Calculated properties

When ScSiS3 (P-31m) is calculated with rVV10, the mean atomic volume is 22 Å^3/atom.
When weberite-type Gd3NbO7 (C2221) (5 GPa) is calculated with DFT (PBEsol), the mean atomic volume is 13 Å^3/atom.
When Mo2O3 (R-3c) (+1% uniaxial strain along [11-20]) is calculated with PET-MAD-S 1.6 (machine-learned potential), the mean atomic volume is 10 Å^3/atom.
When TiS2O6 (P-3m1) is calculated with rev-vdW-DF2, the mean atomic volume is 14 Å^3/atom.
When Mn2Fe3Al4 (P-3m1) (4 GPa) is calculated with DFT-LDA, the mean atomic volume is 11 Å^3/atom.
We ran DFT (PBEsol) on RbCrVCl6 (P-31c) and found that its mean atomic volume is 27 Å^3/atom.
We ran r2SCAN meta-GGA on Ba2MnZnO2SeS (P3m1) (↑↓↑↓ spin stacking of (0001) planes) and found that its mean atomic volume is 23 Å^3/atom.
We ran MACE-MPA-0 (machine-learned potential) on Ca2Au2Ga3Al (Cm) (+3.6% uniaxial strain along [100]) and found that its mean atomic volume is 21 Å^3/atom.
When TaNiGe (P-62m) is calculated with OFR2, the mean atomic volume is 14 Å^3/atom.
Experimentally, TaGe2 (P6222) has a volume of 15.79 Å³/atom (diffraction). When TaGe2 (C2/m) is calculated with SOGGA, the mean atomic volume is 17 Å^3/atom.
We ran EAM (force field) on Fe4Pd4Pt5 (I4/m) and found that its mean atomic volume is 14 Å^3/atom.
When BeTe (F-43m) (uniaxially strained by -2.4% along [110]) is calculated with r2SCAN meta-GGA, the mean atomic volume is 22 Å^3/atom.